DFT results

ZnIn2Se4 (Ama2) | SevenNet-0+D3(BJ) (machine-learned potential) | cell volume per atom: 26.8 Å3/atom; vs measured: ZnIn2Se4 (I-4): volume 26.60 Å³/atom (diffraction)
VSi2 (No. 139) | PET-OMat-S (machine-learned potential) | cell volume per atom: 12.9 Å3/atom; vs measured: VSi2 (P6422): volume 12.82 Å³/atom (diffraction)
BaMg4Si3 (No. 123) | GGA-PBEsol | cell volume per atom: 22.4 Å3/atom; vs measured: volume 22.90 Å³/atom (293 K, diffraction)
θ-Al2Cu (No. 140) | GGA-PBE | cell volume per atom: 14.9 Å3/atom; vs measured: volume 14.96 Å³/atom (diffraction)